DFT results

With r2SCAN, we obtain for Ti2Ba3O7 in Fmm2, No. 42 a largest longitudinal component of the piezoelectric stress tensor in any direction of 4.78 C/m², a largest longitudinal piezoelectric modulus d of 62.6 pC/N, a max. shear d coefficient of 135 pC/N, a hydrostatic piezoelectric strain coefficient (magnitude) of 25.7 pC/N, a longitudinal piezoelectric g constant maximised over direction of 93.7 mV m/N and a square of the maximum thickness-mode electromechanical coupling factor of 33.1 %.

With r2SCAN, we obtain for LiSi2N3 in Cmc21, No. 36 an isochoric specific heat capacity (298 K) of 0.811 kJ/(kg K).

Calculations on p-type transport in AlGaO3 in Pna21, No. 33 with HSE06 with spin–orbit coupling (remark: The holes are so heavy that they may hop rather than move in bands, which the calculation assumes) yield a S (900 K, doping 1e+18 cm⁻³) of 854 μV K⁻¹, a S (900 K, doping 1e+19 cm⁻³) of 656 μV K⁻¹, a S (900 K, doping 1e+20 cm⁻³) of 458 μV K⁻¹ and a S (900 K, doping 1e+21 cm⁻³) of 259 μV K⁻¹.

Calculations on ScBiAg2Se4 in P2/m, No. 10 with r²SCAN with spin–orbit coupling (remark: The undoped crystal's own electrons and holes change the coefficient by 10 μV/K or more up to 10¹⁸ per cm³ at 600 K and up to 10¹⁹ at 900 K, and the second set's often at heavier doping and lower temperature too. Those values hang on the gap, and on giving electrons and holes the same relaxation time. r2SCAN usually makes a gap too narrow. HSE06 gives these bands a gap of 0.70 eV) yield a thermopower S (undoped, T = 300 K) of 47 μV K⁻¹, a thermopower S (undoped, T = 600 K) of 28 μV K⁻¹ and a thermopower S (undoped, T = 900 K) of 44 μV K⁻¹.

Calculations on ordered Sn0.25Ge0.75O2 in Immm, No. 71 with r2SCAN yield a frequency of the highest polar LO mode of 815 cm⁻¹.

With r2SCAN, we obtain for AlInMgO4 in P4122, No. 91 a root-mean-square displacement of Mg along one axis at 0 K of 0.048 Å, a root-mean-square displacement of In along one axis at 0 K of 0.032 Å, a root-mean-square displacement of Al along one axis at 0 K of 0.043 Å and a root-mean-square displacement of O along one axis at 0 K of 0.051 Å.

Calculations on SnTe in Pnma with r²SCAN+rVV10 yield a square root of the a-axis mean-square displacement of Sn at 298 K of 0.150 Å, an rms displacement of Sn along the b axis at 298 K of 0.140 Å, a square root of the c-axis mean-square displacement (MSD) of Sn at 298 K of 0.147 Å, a square root of the a-axis mean-square displacement of Te at 298 K of 0.136 Å, an rms displacement of Te along the b axis at 298 K of 0.122 Å and a square root of the c-axis mean-square displacement (MSD) of Te at 298 K of 0.131 Å.

With HSE06, we obtain for UO8I2 in P21/c, No. 14 an electronic dielectric constant of 3.81, a RI of 1.95, a birefringence Δn of 0.242, a below-gap reflectance of 0.104 and an electronic polarizability volume of 20.7 Å³ per formula unit.

With r2SCAN, we obtain for Na2HgO2 in I4/mmm a centre of the most intense infrared absorption band of 615 cm⁻¹, an IIR of the strongest band of 691 km/mol, a sum of IR intensities of 1344 km/mol and a frequency of the highest polar LO mode of 709 cm⁻¹.

Calculations on PtLaGe in I41md, No. 109 with r2SCAN yield a ρ (I ∥ a) at 300 K of 120 μΩ-cm and a c-axis resistivity at 300 K of 130 μΩ-cm.

Calculations on rankinite (Ca3Si2O7) with r2SCAN yield an upper limit of the phonon spectrum of 1057 cm⁻¹, a highest Γ-point LO phonon wavenumber of 1057 cm⁻¹, an average phonon frequency ⟨ω⟩ of 429 cm⁻¹, a Debye temperature from the mean phonon frequency of 822 K, a largest gap in the vibrational density of states (VDOS) of 164 cm⁻¹ and a ZPE of 79.7 meV per atom.

Calculations on RuS2O8 in C2/m, No. 12 with r²SCAN+rVV10 yield an E_above_hull of 17 meV per atom, a cohesive energy per atom of 4.45 eV atom⁻¹ and a ρ of 3.48 g/cm³.

Calculations on Ti2GeO6 in P42/mnm, No. 136 with r²SCAN with spin–orbit coupling yield a thermoelectric power of the undoped crystal at 900 K with density-of-states scattering of -85 μV K⁻¹.

With r2SCAN, we obtain for CaSi7N10 in Pc, No. 7 a barrier height for polarisation switching, upper bound of 274 meV per atom, a polar double-well depth (upper bound) of 236 meV per atom, an upper bound on the ideal switching field of 139 MV/cm and a nonpolar reference energy per atom above the polar state of 236 meV per atom.

With HSE06 with spin–orbit coupling, we obtain for pyrargyrite (Ag3SbS3) in R3c, No. 161 a thermoelectric power of the undoped crystal at 900 K with density-of-states scattering of 510 μV K⁻¹.

With r2SCAN, we obtain for Na3BO3 in P21/c, No. 14 (at 300 K) a phonon frequency at 50% of cumulative κ_lat (grain size 100 nm) of 67 cm⁻¹ and a phonon frequency at 90% of cumulative κ_lat (grain size 100 nm) of 219 cm⁻¹.

With HSE06 with spin–orbit coupling, we obtain for electrons as charge carriers in Sr2SiS4 in P21/m, No. 11 a S (600 K, doping 1e+18 cm⁻³) of -576 μV K⁻¹, a S (600 K, doping 1e+19 cm⁻³) of -378 μV K⁻¹, a S (600 K, doping 1e+20 cm⁻³) of -192 μV K⁻¹ and a S (600 K, doping 1e+21 cm⁻³) of -67 μV K⁻¹.

Calculations on BiAgSrSe3 in P21/m, No. 11 with r²SCAN and r²SCAN+rVV10 yield a frequency of the highest polar LO mode of 184 cm⁻¹.

With r2SCAN, we obtain for Pt2SrO6 in P-31m, No. 162 (at 600 K) a cubic anharmonic force as a percentage of the harmonic force at classical thermal displacements of 20, a four-phonon share of heat-carrying phonon scattering in per cent of 12 and a coherence contribution to lattice thermal conductivity in percent of 7.

Calculations on MgMoTeO6 in P21212 with r²SCAN and r²SCAN+rVV10 yield a largest component of the Pockels tensor of 4.15 pm/V, a (n³r)_max of 32.6 pm/V and a maximum electro-optic figure of merit n³r/ε (ε along the field) of 3.13 pm/V.

Calculations on GaZr in I41/amd, No. 141 with r2SCAN yield a root-mean-square displacement of Zr along one axis at 298 K of 0.069 Å and a root-mean-square displacement of Ga along one axis at 298 K of 0.072 Å.

Calculations on Ti2VO3(PO4) in P1 with r²SCAN+U and HSE06 yield a largest squared electromechanical coupling factor for thickness-shear vibration of 7.1 %, a maximum effective transverse piezoelectric coefficient e31,f of 0.99 C/m² and a highest piezoelectric harvester figure of merit of 8.9 GPa.

Calculations on inverse spinel SnZn2O4 in Imma, No. 74 with r2SCAN yield a slope of ω(P) for the highest-energy phonon of 5.1 cm-1/GPa, a γi of the highest-frequency mode of 1.28, a minimum mode Grüneisen parameter for frequencies at or above 50 cm-1 of -0.5 and a B0 of 162 GPa. Experimentally, SnZn2O4 (inverse cubic spinel, Fd-3m) has a bulk modulus of 150 GPa (300 K, high-pressure synchrotron powder XRD).

Calculations on RbH2PO2 in Pnma, No. 62 with r2SCAN yield a F_vib(50 K) of 126 meV per atom, a F_vib(100 K) of 122 meV per atom, a F_vib(200 K) of 106 meV per atom, a F_vib(298 K) of 84 meV per atom, a F_vib(600 K) of -11 meV per atom and a F_vib(1000 K) of -182 meV per atom.

Calculations on p-type transport in ordered CuIn0.5Al0.5Se0.5S1.5 in P1, No. 1 with r²SCAN with spin–orbit coupling (remark: The undoped crystal's own electrons and holes change the coefficient by 10 μV/K or more up to 10¹⁸ per cm³ at 900 K, and the second set's often at heavier doping and lower temperature too. Those values hang on the gap, and on giving electrons and holes the same relaxation time. r2SCAN usually makes a gap too narrow. HSE06 gives these bands a gap of 1.87 eV) yield a largest ratio of power factor to scattering time at 300 K of 17 ×10¹⁰ W/(m K² s), a largest ratio of power factor to scattering time at 600 K of 41 ×10¹⁰ W/(m K² s) and a largest ratio of power factor to scattering time at 900 K of 54 ×10¹⁰ W/(m K² s).

Calculations on OsSc3C4 in C2/m, No. 12 with r²SCAN with spin–orbit coupling (remark: The undoped crystal's own electrons and holes change the coefficient by 10 μV/K or more up to 10²¹ per cm³ at 300 K, up to 10²¹ at 600 K and up to 10²¹ at 900 K, and the second set's often at heavier doping and lower temperature too. Those values hang on the overlap, and on giving electrons and holes the same relaxation time. r2SCAN can close a real gap. HSE06 gives these bands no gap) yield a thermopower S (undoped, T = 300 K) of 15 μV K⁻¹, a thermopower S (undoped, T = 600 K) of 23 μV K⁻¹ and a thermopower S (undoped, T = 900 K) of 24 μV K⁻¹.

With r²SCAN+U, we obtain for FeSr2O3Cl in P4/nmm, No. 129 a square root of the c-axis mean-square displacement (MSD) of Sr at 298 K of 0.082 Å, an rms vibrational amplitude of strontium in a direction perpendicular to c at 298 K of 0.083 Å, a square root of the c-axis mean-square displacement (MSD) of Fe at 298 K of 0.076 Å, an rms vibrational amplitude of iron in a direction perpendicular to c at 298 K of 0.064 Å, a square root of the c-axis mean-square displacement (MSD) of O at 298 K of 0.094 Å and an rms vibrational amplitude of oxygen in a direction perpendicular to c at 298 K of 0.091 Å.

Calculations on MoPO4F in C2/m, No. 12 with HSE06 yield an electronic dielectric constant of 3.35, a RI of 1.83, a birefringence Δn of 0.223, a below-gap reflectance of 0.086 and an electronic polarizability volume of 9.62 Å³ per formula unit.

Calculations on β′-ZnAg with r2SCAN yield an Eliashberg coupling constant λ of 0.40, a Σλ_ν/λ for the three lowest phonon branches (ν = 1–3) of 72 %, a superconducting transition temperature of 0.15 K, an anisotropic Tc of 0.16 K, a McMillan Tc of 0.18 K and a superconducting transition temperature from the Allen–Dynes formula of 0.18 K.

With r²SCAN+rVV10 and r²SCAN, we obtain for GaSr3Na3As4 in P63mc, No. 186 a centre of the most intense infrared absorption band of 154 cm⁻¹, an IIR of the strongest band of 417 km/mol, a sum of IR intensities of 2454 km/mol and a frequency of the highest polar LO mode of 246 cm⁻¹.

Calculations on MgCaBaSbAs in Cmc21, No. 36 with r2SCAN (remark: signs depend on the cell's orientation) yield a NLO coefficient d31 of -15.7 pm/V, a NLO coefficient d33 of -14.7 pm/V and a NLO coefficient d32 of -0.69 pm/V.

With r²SCAN with spin–orbit coupling, we obtain for p-type transport in ordered Sb2Te1.5Se1.5 in Cm, No. 8 (remark: The undoped crystal's own electrons and holes change the coefficient by 10 μV/K or more up to 10¹⁸ per cm³ at 300 K, up to 10¹⁹ at 600 K and up to 10²⁰ at 900 K, and the second set's often at heavier doping and lower temperature too. Those values hang on the gap, and on giving electrons and holes the same relaxation time. r2SCAN usually makes a gap too narrow. HSE06 gives these bands a gap of 0.06 eV) a peak thermoelectric power factor per relaxation time at 300 K for a thermopower magnitude of 100 μV/K or more of 19 ×10¹⁰ W/(m K² s).